Benchmark for anti-K2NiF4-type Ba4Bi2O

### Lattice constant a
| source | value | notes |
|---|---|---|
| GGA-PBEsol | 5.29 Å | calculated |
| HSE | 5.298 Å | calculated |
| measured | 5.266 Å | single crystal, 298 K, single-crystal X-ray diffraction |

### Lattice constant c
| source | value | notes |
|---|---|---|
| GGA-PBEsol | 18.34 Å | calculated |
| HSE | 18.64 Å | calculated |
| measured | 18.625 Å | single crystal, 298 K, single-crystal X-ray diffraction |